Simulation summary

With DFT-PBEsol, we obtain for TiZrO4 (P4/mmm) a calculated band gap of 1.37 eV. Measurements on TiZrO4 (alloy, Pbcn) find a band gap of 3.65 eV (diffuse reflectance at room temperature).

With GW (G0W0@PBE), we obtain for Ge2ZrTiO6 (Fm-3m) a calculated band gap of 1.79 eV.

Calculations on NaNbSeS (P-6m2) (uniaxial strain ∥ [0001]: -2.25%) with DFT-HSE06 (remark: doubtful: the step to a band edge, which was taken from another method's bands, may not hold here) yield a calculated band gap of 1.12 eV.

Calculations on TiZn (Pm-3m) (constrained to the MnZn lattice) with DFT (LDA) yield a calculated band gap of 0.00 eV.